Calculations on Al4TeSeS2 (P3m1) (P3m1 order with 12% unlike pairs) with PBE+D3(BJ) yield a volume per atom of 24.3 Å³/atom.

With PBE, we obtain for Ruddlesden-Popper Sr3Fe2O6 (I4/mmm) (-2.4% biaxial strain in the (110) plane) a volume per atom of 13.4 Å³/atom.

With SevenNet-l3i5 (machine-learned potential), we obtain for La2TiVS6 (Fm-3m) a volume per atom of 20.6 Å³/atom.

With PBE, we obtain for ZrWMo2N4 (P-3m1) (-2.4% biaxial strain in the (0001) plane) a volume per atom of 10.2 Å³/atom.

Calculations on Li5FBr4 (I4/mmm) with PBE yield a volume per atom of 20.5 Å³/atom.

Calculations on TaNbC2 (Cm) with PET-MAD-S 1.6 (machine-learned potential) yield a volume per atom of 11.2 Å³/atom.

With PBEsol, we obtain for cubic BaTiO3 (Pm-3m) a volume per atom of 12.5 Å³/atom. When BaTiO3 (Pm-3m) is measured, the volume is 13.14 Å³/atom (298 K, diffraction).

With PET-OMat-S (machine-learned potential), we obtain for HfNb4C2N3 (R3m) (-0.8% biaxial strain in the (0001) plane) a volume per atom of 11.3 Å³/atom.

Calculations on wurtzite InP with PBE+D3(BJ) yield a volume per atom of 25.6 Å³/atom. Experiment gives InP (F-43m) a volume of 25.27 Å³/atom (diffraction).

With MACE-MPA-0+D3(BJ) (machine-learned potential), we obtain for BiNbO4 (Cmmm) (at 16 GPa) a volume per atom of 13.3 Å³/atom. In the lab, BiNbO4 (P-1) at ambient pressure shows a volume of 13.55 Å³/atom (diffraction).

With LAK, we obtain for cubic RbCuF3 a volume per atom of 13.7 Å³/atom.

With LDA, we obtain for LiCl (I4/mmm) a volume per atom of 18.5 Å³/atom. When LiCl (Fm-3m) is measured, the volume is 17.00 Å³/atom (diffraction).